First-principles data

[r²SCAN] LiPbTb3Te3 (space group Pm-3m): density = 7.49 g/cm³, energy above competing phases = -15 meV/atom, states at Fermi level = 0.04 per eV per atom
[r2SCAN+rVV10] Y4C2I5 (space group C2/m): net magnetic moment = 0.0 μB per atom
[HSE] LiSr2CuH6 (space group Fm-3m): calculated least direct gap = 1.29 eV
[r²SCAN] Ba2HfS4 (space group I4/mmm): density = 4.99 g/cm³, energy above competing phases = -3 meV/atom, cohesive energy = 5.42 eV/atom
[the learned potential PET-MAD, at its own relaxed structure and not DFT's] Zr4PdSb (space group P4/nbm): volume, as a learned potential alone relaxes it = 21.82 Å³ per atom, formation energy, as a learned potential alone relaxes it = -0.606 eV per atom, energy above rivals, as a learned potential alone relaxes it = 23 meV per atom
[r²SCAN] Be7SiN6 (space group P31m): formation energy = -1.2 eV per atom
[r²SCAN] MgIn2 (space group I41/amd): density = 5.91 g/cm³, cohesive energy = 2.26 eV/atom, states at Fermi level = 0.384 per eV per atom
[PBEsol with the coupling to phonons] YTe2 (space group P4/nmm): Sommerfeld coefficient γ = 1.87 mJ/(mol K²)
[phonons alone in r2SCAN, at 300 K] LiIr2Ge (space group Fm-3m): mean free path of electrons at 300 K in r2SCAN = 36.2 nm
[HSE] KMoAsO6 (space group P312): calculated least direct gap = 2.92 eV
[r2SCAN+rVV10] MnPtO3 (space group R3c): hole mass in the heaviest direction = 8.04 mₑ, holes' distance to the next band at their edge = 0.29 eV, electrons' least distance to the next band, among the states near their edge = 0.54 eV, holes' least distance to the next band, among the states near their edge = 0.00 eV
[r2SCAN+U] LiCuO (space group I4/mmm): formation energy = -1.4 eV per atom [experimental value: formation enthalpy = -391.1 kJ/mol (powder, 298 K, HCl solution calorimetry at room temperature)]
[r2SCAN+U] LiCoO2 (space group P63/mmc): density = 4.96 g/cm³, energy above competing phases = 46 meV/atom [experimental value: LiCoO2 (R-3m): density = 5.1 g/cm³]
[Pollmann-Büttner model on r2SCAN+rVV10, with the ions' screening] KHgSbSe3 (space group P2_13): binding energy of the direct exciton with the ions' screening = 0.1689 eV, radius of the direct exciton with the ions' screening = 6.7 Å
[PBEsol, for the best-conducting or the mean polarisation] Li2AgSn2 (space group I4_1/amd), wavelength: 633, thickness: 10 (remark: above a zero of ε1 at 1.72 eV that is too damped to count): energy of the lowest plasmon for the best-conducting or the mean polarisation = 11.83 eV
[r²SCAN] AuGa8 (space group R-3m): density = 7.54 g/cm³, energy above competing phases = 145 meV/atom, cohesive energy = 2.83 eV/atom, states at Fermi level = 0.40 per eV per atom
[r2SCAN+D4] BC2N (space group P2221): formation energy = -0.2 eV per atom
[phonons alone in PBEsol, at 300 K] CaGa2Al2 (space group I4/mmm): mean free path of electrons at 300 K = 8.6 nm
[GGA-PBEsol] m-ZrO2, temperature: 300: lattice thermal conductivity in its best direction at 300 K by the Boltzmann equation in PBEsol = 11.38 W/(m K), lattice thermal conductivity in PBEsol at 300 K in the worst direction = 8.40 W/(m K), ratio of the best direction's lattice thermal conductivity to the worst's at 300 K by the Boltzmann equation in PBEsol = 1.35, mean lattice thermal conductivity with one isotope of each element at 300 K by the Boltzmann equation in PBEsol = 10.21 W/(m K), mean width of the phonons, as a share of their frequency, at 300 K by the Boltzmann equation in PBEsol = 1.6 %, free path beyond which half of the heat is carried at 300 K by the Boltzmann equation in PBEsol = 24.5 nm
[r²SCAN] Na3TaO4 (space group P2/c): bulk modulus = 79 GPa
[an optimally tuned hybrid (PBE-based)] CsTlSb2O4 (space group C2): tuned share of exact exchange at short range = 21.4 %, spread of the Wannier function that it's tuned on = 1.74 Å²
[r2SCAN+rVV10, from the Fermi surface] Sr7Tl6Br2 (space group I4/mmm): mean plasma frequency = 4.15 eV
[r²SCAN] Ba2Pt (space group Pnma), NSP calculation: formation energy = -0.7 eV per atom
[GGA-PBEsol] LaBe (space group P6_3/mmc): logarithmic mean energy of the phonons that couple = 11.6 meV, London penetration depth without defects = 54 nm, coherence length without defects = 2955 nm, product of λ and the phonons' mean square energy = 191 meV²
[r2SCAN+rVV10] Rb2Te5 (space group C2/m): lowest optical vibration at Γ = 47 cm⁻¹, highest vibration at Γ, with the longitudinal shift = 169 cm⁻¹
[GGA-PBEsol] LiCdInS2 (space group P3m1): net magnetic moment = 0.0 μB per atom
[HSE] Mg3SbN (space group Pm-3m): calculated least direct gap = 1.56 eV [experimental value: Mg3SbN (Pm-3m): smallest direct gap = 1.3 eV (film, 295 K, optical absorption onset)]
[r2SCAN's bands fitted to HSE06's (with spin-orbit coupling)] AgI-IV: band gap of the bands used, in HSE06 with spin-orbit coupling = 1.94 eV
[r2SCAN+rVV10] Cr4Se5Br2 (space group C2/m): largest atomic moment = 2.93 μB, magnetisation = 0.00 T, lead of parallel spins over the best other order = -8.7 meV per magnetic atom
[HSE06, changed by as much as spin-orbit coupling changes PBE's] RbKSe2 (space group P-62m), gap: HSE06, wavelength: 480, thickness: 500: calculated band gap with spin-orbit coupling = 1.73 eV
[r2SCAN+rVV10] K2PdH3 (space group Immm): density = 3.14 g/cm³, energy above competing phases = 34 meV/atom, cohesive energy = 2.51 eV/atom, states at Fermi level = 0.14 per eV per atom
[GGA-PBE] Y2Pt3Ga (space group R-3m): net magnetic moment = 0.0 μB per atom